* Nb32CrBa3O56 (Pm, #6): r²SCAN mean atomic volume 12.5 Å^3/atom
* NaNiVO4 (Imma): r²SCAN mean atomic volume 10.7 Å^3/atom
* Ta4Mg9Li10O24 (P1, #1): r²SCAN mean atomic volume 9.4 Å^3/atom
* BAs3O6 (P21, #4): HSE06 mean atomic volume 18.0 Å^3/atom
* LaSiCN (Cmce): HSE06 mean atomic volume 14.0 Å^3/atom
* oxovanadium(V) phosphate (VO(PO4)) (P4/n, #85): r2SCAN+rVV10 mean atomic volume 10.9 Å^3/atom; vs expt.: VO(PO4) (Pnma): volume = 11.87 Å³/atom (diffraction)
* Ca15CuO16 (C2/m): r2SCAN0 mean atomic volume 13.4 Å^3/atom
* MgCs2Cl4 (Pnma, #62): r2SCAN+rVV10 mean atomic volume 33.3 Å^3/atom; vs expt.: volume = 34.72 Å³/atom (diffraction)
* ordered Ge0.125Si0.875 (I-42m, #121): HSE06 mean atomic volume 20.4 Å^3/atom
* CdBi2S4 (C2/m, #12): r2SCAN+rVV10 mean atomic volume 24.4 Å^3/atom
* La3Bi2Ga3O12 (Ia-3d): r2SCANh mean atomic volume 14.5 Å^3/atom
* Ba2Ta15O32 (R-3): r2SCANh mean atomic volume 12.7 Å^3/atom; vs expt.: volume = 12.61 Å³/atom (diffraction)
* Co4Pt3 (Cmmm): r²SCAN mean atomic volume 13.0 Å^3/atom
* Ga2GeS (I-42d, #122): r²SCAN mean atomic volume 22.1 Å^3/atom
* Cd3Pt2Cs (Cmcm, #63): r²SCAN mean atomic volume 25.5 Å^3/atom
* KPd11Ag24 (Cm): r²SCAN mean atomic volume 16.8 Å^3/atom
* Sc2CuKS4 (Cmcm, #63): r²SCAN mean atomic volume 20.2 Å^3/atom
* Bi2SrO4 (C2/m, #12): r2SCAN+U mean atomic volume 20.1 Å^3/atom
* CrSc7O12 (C2/c, #15): HSE06 mean atomic volume 11.6 Å^3/atom
* lead metaborate (PbB2O4) (P21/c, #14): r²SCAN mean atomic volume 10.6 Å^3/atom
* Ti6Hf2N7 (Fm-3m, #225): r²SCAN mean atomic volume 10.8 Å^3/atom
* Ni8Pt8B (I4/mmm): r²SCAN mean atomic volume 12.9 Å^3/atom
* ZrThSc3CN4 (C2/m, #12): r²SCAN mean atomic volume 13.2 Å^3/atom
* Sn3Na4GeP4 (R3m, #160): r2SCAN+rVV10 mean atomic volume 24.6 Å^3/atom
* Sc8Bi7LaO24 (R3, #146): r²SCAN mean atomic volume 13.7 Å^3/atom
* mercuric molybdate (HgMoO4) (C2/c, #15): r2SCAN+U mean atomic volume 13.8 Å^3/atom; vs expt.: volume = 13.58 Å³/atom (diffraction)
* GaAcO3 (R-3c, #167): HSE06 mean atomic volume 12.2 Å^3/atom
* CrIn2FeO6 (Ibca, #73): HSE06 mean atomic volume 11.5 Å^3/atom
* Al4Zn2Co (Cmcm, #63): r²SCAN mean atomic volume 14.2 Å^3/atom
* magnesium selenide (MgSe) (P4/nmm, #129): r2SCAN+rVV10 mean atomic volume 23.8 Å^3/atom
* La2TeO6 (P21): r²SCAN mean atomic volume 15.5 Å^3/atom
* Sn2GeO6 (P-421m, #113): r²SCAN mean atomic volume 11.1 Å^3/atom